First-principles data

Formula; Symmetry; System; Functional; Remark; net magnetization [μB/atom]; lab value
NaCrSe2; R3m; -; PBEsol+U; -; 0.75; NaCrSe2 (R-3m): saturation moment per atom 0.75 μB (single crystal, in a saturating field, 2 K, SQUID magnetometry)
VTeI; P2_1/m; -; r2SCAN+D3(BJ); -; 0.67; -
Mn2AuC; R-3m; (11-20) surface, 7.2 Å film; PBEsol; -; 1.27; -
Ti2Co; -; (001) thin film, ~10 Å thick ({100} of the parent cubic lattice), outermost Ti replaced by V; WC; -; 0.00; -
CoNi2(001) slab; Immm; 11.0 Å thick layer; HSE06; doubtful: the cells may be in different spin or electronic states, so their differences needn't come from the stated change; 1.20; -
UCuPO(100) slab; P4/nmm; 7.4 Å thick layer; HSE06; -; 0.50; -
Cr2FeAl; F-43m; (110) surface, 4.0 Å film; optB86b-vdW; doubtful; 0.49; -
Rh2Ni3(001) slab; Immm; 6.4 Å thick layer; r²SCAN; -; 1.02; -
InZnVF6(11-20) slab; P312; 5.3 Å thick layer; HSE06; -; 0.22; -
Ni7PtCu; Fmm2; -; PBEsol; -; 0.51; -
PtNi2Ag3O6(010) slab; C2/m; 13.5 Å thick layer; HSE06; -; 0.25; -
Fe4ZnGa(110) slab; C2/m; 14.0 Å thick layer; HISS; -; 1.87; -